Q: What does DFT-HSE06 give for FrKAgAuTe2 (P-3m1, #164) (superlattice with a 2 + 2 repeat)?
A: The volume is 35.2 Å³ per atom.

In experiments on MnFe2Si (Fm-3m), a = 5.663 Å (L2_1 full Heusler, 300 K, powder XRD).
Task: estimate the DFT-PBEsol result for MnFe2Si (Fm-3m).
Answer: lattice constant a 5.522 Å, density 7.683 g/cm³, mean distance to the nearest neighbour 2.391 Å and mean distance from Si to its 8 nearest neighbours 2.391 Å

Q: What does PET-OMat-S (machine-learned potential) give for Ba3PtAu8 (R-3m, #166)?
A: The shear modulus (Hill average) is 10.29 GPa, the Young's modulus (Hill average) is 29.50 GPa, the elastic constant C11 is 78.66 GPa, the elastic constant C12 is 67.87 GPa, the elastic constant C13 is 66.18 GPa and the elastic constant C33 is 108.3 GPa.

Q: What does DFT-PBEsol give for Pd2Pt2NiCu3 (P4mm, #99) (superlattice with a 1 + 1 repeat)?
A: The formation energy is -0.08 eV per atom.

Q: What does SCAN give for Sr2H2O2ClBr (P3m1)?
A: The hole mass (harmonic mean over directions) is 1.440 m_e and the median energy of the optical transitions is 10.12 eV.

Task: estimate the MS-B86bl result for MgYCuP2 (P3m1, #156).
Answer: formation energy -0.94 eV per atom

Task: estimate the rVV10 result for Ba4Pt2CuAu (R3m) (2 + 2 superlattice) (remark: doubtful: it includes the strain energy of another functional's geometry).
Answer: formation energy -0.53 eV per atom

Q: What does PET-OMat-S (machine-learned potential) give for U2AsPS2 (P4/nmm) (1 + 1 superlattice)?
A: The elastic constant C44 is 62.27 GPa, the Poisson's ratio (Hill average) is 0.233, the longitudinal speed of sound in a polycrystal is 4.325 km/s, the transverse speed of sound in a polycrystal is 2.551 km/s and the elastic Debye temperature is 313.9 K.

Q: What does DFT (LDA) give for Sc4ZrTiO2 (P-6m2) (1 + 1 superlattice)?
A: The density of states within about 0.4 eV of the Fermi level is 0.960 states/eV per atom.

Q: What does PET-MAD-S 1.6+D3(BJ) (machine-learned potential) give for Mg2Sn2SbPAs2 (P1) (1 + 1 superlattice)?
A: The elastic Debye temperature is 245.4 K.

Q: What does PET-OMat-S (machine-learned potential) give for MgMnW2O8 (P2, #3) (superlattice with a 1 + 1 repeat) (remark: not the ground state)?
A: The volume is 11.8 Å³ per atom.

Task: estimate the DFT (LDA) result for Ti2GaGe (P6_3/mmc, #194).
Answer: density of states within about 0.4 eV of the Fermi level 0.697 states/eV per atom

Q: What does SevenNet-l3i5 (machine-learned potential) give for K4Sn2Ge2As2SbP (Cm, #8) (superlattice with a 1 + 1 repeat)?
A: The bulk modulus is 20 GPa.

Q: What does OFR2 give for Ta4WRu3 (P4/mmm, #123)?
A: The formation energy is -0.28 eV per atom.

Task: estimate the DFT-HSE06 result for M'-yttrium tantalate (P2/c, #13).
Answer: mean distance from Y to its 8 nearest neighbours 2.375 Å

Task: estimate the MACE-MPA-0 (machine-learned potential) result for MnNbCo4 (Pmma) (2 + 2 superlattice).
Answer: bulk modulus 177 GPa

Q: What does DFT-HSE06 give for ScAgCuIn (F-43m, #216)?
A: The Poisson's ratio (Hill average) is 0.325.

Q: What does DFT-PBEsol give for CrFeSiGe (P4/nmm, #129) (superlattice with a 1 + 1 repeat)?
A: The formation energy is -0.12 eV per atom.

Task: estimate the DFT-PBEsol result for ordered Zr0.5Ti0.5Si2 (C2/m, #12) (superlattice with a 2 + 2 repeat).
Answer: density of states within about 0.4 eV of the Fermi level 0.287 states/eV per atom

Q: What does rVV10 give for ordered Ta0.5Nb0.5S2 (P-3m1, #164) (superlattice with a 2 + 2 repeat)?
A: The density of states within about 0.4 eV of the Fermi level is 0.692 states/eV per atom, the shear modulus (Hill average) is 31.03 GPa, the Young's modulus (Hill average) is 77.89 GPa and the Poisson's ratio (Hill average) is 0.255.

Task: estimate the MS-B86bl result for TaNbWAl (P4/mmm) (4 + 4 superlattice) (remark: doubtful: it includes the strain energy of another functional's geometry).
Answer: formation energy -0.11 eV per atom

Q: What does DFT-PBEsol give for Er2B3C2 (Cmmm)?
A: The net magnetic moment is 0.76 μB per atom.

Q: What does MACE-MPA-0 (machine-learned potential) give for BaSrCuO3 (Pmmm) (1 + 1 superlattice)?
A: The bulk modulus is 88 GPa.

Q: What does HSE12 give for LaCo2BC (I4mm, #107)?
A: The computed band gap is 0.00 eV.